Computed values

| Formula | Space group | Functional | Volume [Å³/atom] | experiment |
|---|---|---|---|---|
| RuRh3Al4 | Im-3m | r²SCAN | 13.2 | - |
| barium monosilicide | Cmcm | PET-OMat-S (machine-learned potential) | 32.0 | volume 30.97 Å³/atom (diffraction) |
| Ba2O6SnZr | P4/mmm | r²SCAN | 14.5 | - |
| GeMn3 | P6_3/mmc | MACE-MPA-0 (machine-learned potential) | 11.9 | - |